DFT results

formula  space group  theory  volume per atom [Å3/atom]  experiment
BaSe₂  C2/c  optB88-vdW  34.3  volume = 33.10 Å³/atom (diffraction)
Ge₄TiV₄Zr  P4/m  PBEsol  14.9  -
Ca₃Nb₂O₈  C2/m  PBEsol  14.4  -
GeHg₂S₂Si  Pc  PET-OMAD-S (machine-learned potential)  21.3  -
Cu₂Li₂S₄Ti  I4̄2m  MACE-MPA-0 (machine-learned potential)  19.3  -
AgCu₃Hf₄Mg₄Zn₄  P4̄3m  PET-OMat-S (machine-learned potential)  17.0  -
Ga₂In₃MgO₈  Imm2  r2SCAN  12.3  -
Co2N  Pnnm  MACE-MPA-0 (machine-learned potential)  9.1  volume = 9.52 Å³/atom (diffraction)
AgSe₃SrY  P2₁/m  SevenNet-l3i5 (machine-learned potential)  26.8  -
Ca2ZrO4  Pbam  HSE06  13.2  -
Pt₈V  I4/mmm  MACE-MPA-0 (machine-learned potential)  15.3  -
Sb₂SrTi  R3̄m  PBEsol  27.2  -
NiRuSi₃Ta  Cm  PBEsol  14.9  -
O₄SiSn  Cmmm  MACE-MPA-0 (machine-learned potential)  10.2  -
HgS₃Zn₂  Cmc2₁  PBEsol  21.1  -
Fe₅Ge₂RuSiTi₃  Cm  r2SCAN  12.0  -